Simulation summary

1. Ag2Se (Cmcm): DFT (r2SCAN) formation energy -0.08 eV/atom; vs measured: Ag2Se (P212121): formation enthalpy -42.8 kJ/mol (at 298 K, by solid-state galvanic cell measurements)
2. PbCu₂F₆ (C2/m, No. 12): r2SCAN+U formation energy -2.09 eV/atom
3. NiCr3(OH)6Cl2 (R-3m): r2SCAN+U formation energy -1.40 eV/atom
4. Ba₂In₂O₅ (P4/mmm, No. 123): DFT (r2SCAN) formation energy -2.27 eV/atom
5. IrTe₈I₅ (P1̄, No. 2): r2SCAN+rVV10 formation energy -0.17 eV/atom
6. MgSb4Se7 (P-3m1): r2SCAN+rVV10 formation energy -0.46 eV/atom
7. LuNi (Pnma, No. 62): DFT (r2SCAN) formation energy -0.45 eV/atom; vs measured: formation enthalpy -94.59 kJ/mol (powder, high-temperature direct synthesis calorimetry)
8. Ti₂MoAl₃ (Cmmm, No. 65): DFT (r2SCAN) formation energy -0.39 eV/atom
9. Ta2IrPd6 (C2/m): DFT (r2SCAN) formation energy -0.41 eV/atom
10. NaAlP (C2/m, No. 12): DFT (r2SCAN) formation energy -0.59 eV/atom
11. TaF₅ (P2₁/c, No. 14): r2SCAN+rVV10 formation energy -3.41 eV/atom; vs measured: TaF5 (C2/m): formation enthalpy -1905 kJ/mol (298 K)
12. RuAsTe (P2₁/c, No. 14): DFT (r2SCAN) formation energy -0.34 eV/atom
13. Ti₃SnO (Pm3̄m, No. 221): DFT (r2SCAN) formation energy -1.27 eV/atom
14. V₅W₄Zn (P4/mmm, No. 123): DFT (r2SCAN) formation energy -0.05 eV/atom
15. Y4SbPTe2 (P2/m): r2SCAN+rVV10 formation energy -1.65 eV/atom
16. Rb₂Cr₂TiSe₆ (C2/m, No. 12): r2SCAN+rVV10 formation energy -1.19 eV/atom